Compound  Symmetry  Case  Theory  Remark  Theoretical electronic band gap [eV]  expt.
rhombohedral As2 B5 Bi2 Sb1  R3m, #160  -1% biaxial strain in the (0001) plane  HSE06  -  0.88  -
BaCa2Bi2  P-3m1  -  SCAN  -  1.36  -
rhombohedral Al2 O6 Sc1 Y1  R-3, #148  -  r2SCAN  -  5.39  -
tetragonal Ba1 In2 Pt2  I4/mmm, #139  at 3 GPa  HISS  -  0.00  -
MgAl3  Pm-3m  on the lattice of MgGa3  HSE06  -  0.00  -
orthorhombic Al3 Cu2 Ni1 Ti1 Y2  Amm2, #38  -  PBEsol  -  0.00  -
Ca2SnO4  Pnma  -  evGW0@PBEsol  -  4.60  Ca2SnO4 (Pbam): band gap = 5.05 eV
Y2AsO2  I4/mmm  -  HSE06  -  0.00  -
NaGaSe2S  Cm  -  WC  -  0.00  -
Ag2Ga2SeSTe2  C2  +1% biaxial strain in the (001) plane  HSE06  -  1.36  -
tetragonal Au1 Hf1 Ti1  P4/nmm, #129  -  HISS+SOC  -  0.00  -
monoclinic As1 Bi1 Ga4 In2 P3 Sb1  C2, #5  -  HISS  doubtful  0.72  -
tetragonal Br4 Cs1 Mg1 Rb1  I4mm, #107  -  DD-r2SCANH  -  6.78  -
orthorhombic Cu2GeSe3  -  -0.5% biaxial strain in the (001) plane  AM05  -  0.00  unstrained Cu2GeSe3 (Imm2): band gap = 0.78 eV (direct)
monoclinic C4 La4 O3 S1  Cm, #8  -  HSE06  -  3.65  -
monoclinic Ca1 I6 K2 Mg1  Pm, #6  -  HSE06  -  3.84  -
orthorhombic Ge1 Nb1 Ta1  Fmmm, #69  -  r2SCAN+SOC  -  0.00  -
rhombohedral Cd1 Se2 Te2 Zn3  R3m, #160  +2.25% uniaxial strain along [11-20]  r2SCAN+D3(BJ)  -  0.41  -
orthorhombic F1 H2 K1 Na2  Amm2, #38  -  DD-r2SCANH  -  6.71  -
LiMgN  F-43m  -  r2SCAN  -  3.01  LiMgN (alloy, Fm-3m): band gap = 3.3 eV
alpha-Ga2O3  R-3c  -3.6% biaxial strain in the (10-10) plane, other dimensions held  HISS  -  6.67  unstrained Ga2O3 (α, corundum, R-3c): band gap = 5.1 eV
LuMoO4Br  P-1  +1.6% uniaxial strain along [001], other dimensions held  DD-RSH-CAM+SOC  -  4.38  -
rhombohedral ordered Cd0.2Zn0.8S  R3m, #160  -  HISS  -  3.27  Cd0.2Zn0.8S (alloy, F-43m): band gap = 3.25 eV (film, 190 nm, optical absorption)
tetragonal Ag1 Ca10 Cu1  I4/mmm, #139  -1.2% biaxial strain in the (110) plane  HSE06  -  0.00  -
rhombohedral Au1 Cr1 S2  R-3m, #166  +1% biaxial strain in the (10-10) plane  PBEsol  -  0.35  -
hexagonal Ge1 Pd1 Sc1  P-62m, #189  -  MS-PBEl  -  0.00  band gap = 0 eV (a metal, no gap)
triclinic Li2 Mg1 S1 Se3 Si1  P1, #1  on the lattice of Li2MgGeSe3S  N12  -  3.03  -
monoclinic Ge2 In1 O7 Sc1  C2, #5  on the lattice of YScGe2O7  r2SCAN  -  3.40  -
Sc2InGaN4  P2/m  +2.4% biaxial strain in the (001) plane, other dimensions held  DD-r2SCANH  -  2.58  -
orthorhombic F4 La1 Lu3 Se4  Imm2, #44  on the lattice of LaLu3S4F4  HSE06  -  2.55  -
rhombohedral Al4C3  R-3m, #166  +1.12% shear strain between [1-100] and [0001]  M08-HX  -  4.58  unstrained Al4C3 (R-3m): band gap = 3.0 eV (approximate value)
trigonal Al1 B1 P2  P3m1, #156  -2% uniaxial strain along [11-20]  SCAN0  -  1.77  -